First-principles data

crystal	space group	case	method	result	experiment
(C4H4N2)(Br2)	No. 12	-	r²SCAN+D4	ν of the most intense IR absorption 25 cm-1; band strength A of the most intense infrared absorption 151 km/mol per formula unit; volume-normalized sum of all IR mode intensities 6.90 km/mol per Å³; relative contribution of the strongest band to the total infrared intensity 27 %; highest Γ-point phonon frequency without LO–TO splitting 3182 cm-1	-
MnP-type IrSi	No. 62	-	PBE	ρ_calc 12.71 g/cm³; energy above the lowest-energy combination of other phases -33 meV/atom; cohesive energy Ec 6.63 eV/atom; density of states at the Fermi level 0.40 per eV per atom	density 13.1 g/cm³
Mg3Ni4O8	No. 166	-	r2SCAN	ρ_calc 5.06 g/cm³; energy above the lowest-energy combination of other phases 8 meV/atom; cohesive energy Ec 4.97 eV/atom	-
CuGaI4	No. 7	-	HSE06	theoretical energy band gap 2.9 eV	-
FeMoO4	No. 63	-	r²SCAN+U	ΔEf -1.8 eV/atom	FeMoO4 (phase not stated): formation enthalpy -1075 kJ/mol, or -1.8569 eV/atom (298 K)
SrI2	C2/m	-	r2SCAN	V/N 59 Å³ per atom	SrI2 (Pbca): volume 41.18 Å³/atom (diffraction)
K2La2O2Br5	No. 139	-	r2SCAN	theoretical energy band gap 1.8 eV	-
LaCuBr4	No. 141	NSP calculation	r²SCAN+rVV10	ρ_calc 4.59 g/cm³; cohesive energy Ec 3.94 eV/atom	-
SrLa2FeO5	No. 140	-	PBE	ρ_calc 6.12 g/cm³; energy above the lowest-energy combination of other phases 151 meV/atom; cohesive energy Ec 6.04 eV/atom; density of states at the Fermi level 0.26 per eV per atom	-
pyrite-type RuTe2	-	-	optB86b-vdW	V/N 22 Å³ per atom	volume 21.75 Å³/atom (diffraction)
K2PdI6	No. 128	-	r²SCAN+rVV10	theoretical energy band gap 0.5 eV	-
rock-salt SnTe	Fm-3m	-	rev-vdW-DF2	ΔEf -0.3 eV/atom	formation enthalpy -60.7 kJ/mol (298 K)
BaAg2O4	No. 131	-	r²SCAN+rVV10	shear modulus G 25.7 GPa; Young's modulus 66.6 GPa	-
Ti4Ni4Be2Si5	No. 139	-	the learned potential PET-OMATPES, at its own relaxed structure and not DFT's	equilibrium volume predicted by a machine-learned interatomic potential 12.33 Å³ per atom; formation energy from a machine learning potential at its own optimized geometries -0.702 eV/atom; MLIP energy above competing phases (MLIP-relaxed structures) 8 meV/atom	-
RbCrTe2	No. 160	-	r²SCAN with spin-orbit coupling in second variation	r2SCAN orbital moment on the atom with the largest magnetic moment 0.026 μ_B	-
Y2Rh2In	No. 127	-	r2SCAN	ΔEf -0.8 eV/atom	-